Calculated properties

Within MACE-MPA-0 (machine-learned potential), PuSn intermetallic (space group Fm-3m) (remark: not the ground state; without LO-TO splitting) is found to have an ω_max(Γ) of 125 cm-1.

Within r²SCAN, CeZnCd intermetallic (space group P-62m) is found to have a density of electronic states g(E) within roughly 0.2 eV on either side of the Fermi level of 1.450 states/eV per atom, a spin polarization P close to the Fermi level of 53.25 % and a highest spin moment of any atom of 0.885 μ_B.

Al3B2Sb5 (space group I-4m2) was studied in r2SCAN+D3(BJ) (remark: doubtful: it includes the strain energy of another functional's geometry), where its E_f equals 0.15 eV atom⁻¹.

Within SOGGA, Mn2FeCoC4 (manganese iron cobalt carbide) (space group I-4) (-2.4% uniaxial strain along [001]) is found to have a magnetic moment per atom of 0.13 μB/atom.

Within GGA-PBEsol, B1 GaN (+1.5% biaxial strain in the (110) plane) is found to have an average volume per atom of 9.6 Å3/atom. When unstrained GaN (P63mc) is measured, the volume is 11.52 Å³/atom (diffraction).

LaInS2 (lanthanum indium sulfide) (space group R-3m) (at 0.5 GPa) was studied in GGA-PBEsol, where its electron effective mass equals 1.12 m0.

V2CrRh5 intermetallic (space group Amm2) (Amm2 order with 50% unlike pairs) was studied in r2SCAN+rVV10, where its density of electronic states g(E) within roughly 0.4 eV on either side of the Fermi level equals 0.956 states/eV per atom and its E − E(Amm2 order, 100% unlike pairs) equals 89.36 meV atom⁻¹.

PbRuO3 (lead ruthenium oxide) (space group P63/mmc) was studied in SevenNet-l3i5 (machine-learned potential), where its average volume per atom equals 13.0 Å3/atom.

Within GGA-PBEsol, PbCuTiH6 (space group F-43m) is found to have a ρ of 5.671 g/cc, an average distance from each atom to its closest neighbor of 1.846 Å, a lattice parameter a of 7.245 Å and an average Pb-site bond length (12 nearest neighbors) of 2.562 Å.

Zn3Ga2Se6 (zinc gallium selenide) (space group R3) (-2% biaxial strain in the (10-10) plane) was studied in r²SCAN, where its strain energy equals 6.224 meV atom⁻¹ and its mean biaxial stress (tension positive) equals -1.998 GPa.

NiMo2Si2 (space group C2/m) (+2% uniaxial strain along [001]) was studied in r²SCAN, where its maximum distance from Si to its first-shell neighbors equals 2.774 Å and its average lateral strain equals -0.624 %.

Within HSE, MoAg4 (space group I4/mmm) is found to have a calculated band gap of 0.00 eV.

KScRu2O6 (potassium scandium ruthenium oxide) (space group P4/mmm) (at 6 GPa) was studied in GGA-PBEsol, where its average volume per atom equals 11.0 Å3/atom.

TaMoSSe3 (space group P-3m1) (at 8 GPa) was studied in rVV10, where its bulk modulus B equals 98 GPa.

Within PET-MAD-S 1.6+D3(BJ) (machine-learned potential), MgZnSe2 (space group P-6m2) (+2% uniaxial strain along [0001]) is found to have a lowest zone-center optical phonon frequency (negative if imaginary) of -116.4 cm-1.

Sc2CoAl intermetallic (space group P4/mmm) was studied in r²SCAN, where its magnetic moment per atom equals 0.20 μB/atom.

C2H6Hg2O6Te2 (space group C2/c) (at 6 GPa) was studied in r2SCAN+D3(BJ), where its reciprocal of the direction-averaged inverse hole effective mass equals 1.220 m0.

Sn2Ge5Se7 (space group R-3m) (+3% biaxial strain in the (0001) plane, other dimensions held) was studied in MACE-MPA-0 (machine-learned potential), where its strain energy equals 15.74 meV atom⁻¹ and its mean biaxial stress (tension positive) equals 3.297 GPa.

LuScTa2O8 (lutetium scandium tantalum oxide) (space group P2) (+0.75% biaxial strain in the (100) plane) was studied in LAK, where its calculated band gap equals 4.80 eV.

Within WC, rocksalt RbF (+1% uniaxial strain along [001]) is found to have a calculated band gap of 5.70 eV. Measurements on unstrained RbF (NaCl structure, Fm-3m) find a band gap of 10.3 eV.

Ti2RuNiBi2 (space group I-42d) was studied in HSE12s, where its calculated band gap equals 0.47 eV.

In2GeF4 (space group I4/mmm) was studied in rev-vdW-DF2, where its ρ equals 5.128 g/cc, its average distance from each atom to its closest neighbor equals 2.409 Å, its lattice parameter a equals 3.941 Å, its c equals 15.77 Å and its average Ge-site bond length (8 nearest neighbors) equals 2.396 Å.

C4H4Br2 (space group P-1) was studied in r2SCAN+D4, where its electron effective mass equals 1.53 m0.

Within MACE-MPA-0 (machine-learned potential), RbInBiH (rubidium indium bismuth hydride) (space group P3m1) is found to have an elastic constant C44 of 11.09 GPa, a Poisson's ratio (Hill) of 0.293, a polycrystalline longitudinal sound velocity of 2.476 km s⁻¹, a shear sound speed (polycrystalline) of 1.339 km s⁻¹ and a θD from the mean sound velocity of 140.0 K.

Within r²SCAN, CsSe3 (space group P-1) (+1.6% uniaxial strain along [001]) is found to have a maximum distance from Se to its first-shell neighbors of 2.390 Å.

Within MN12-SX, C4H8N2O4 (space group C2/m) (at 6 GPa) is found to have a calculated band gap of 4.61 eV.

Within rVV10, CrMoS4Cl (space group P4/nmm) is found to have a lowest zone-center optical phonon frequency (negative if imaginary) of -92.18 cm-1.

Within r2SCAN+D3(BJ), C20F14N4 (space group P-1) (at 3 GPa) is found to have a calculated band gap of 1.62 eV.

Within DFT-LDA, TaSnSSe3 (space group P3m1) (remark: doubtful: it includes the strain energy of another functional's geometry) is found to have an E_f of -0.58 eV atom⁻¹.

Li2BeSnSe4 (lithium beryllium tin selenide) (space group I-4) (at 1 GPa) was studied in HSE, where its calculated direct band gap equals 2.931 eV and its reciprocal of the direction-averaged inverse hole effective mass equals 0.534 m0.

Within DFT-LDA, MnBr3 (manganese bromide) (space group R-3) (no spin) is found to have an average volume per atom of 22.4 Å3/atom.

Within GGA-PBEsol, ordered Hg0.5Zn0.5S0.5Se0.5 (space group P2/m) is found to have a lowest zone-center optical phonon frequency (negative if imaginary) of -100.9 cm-1.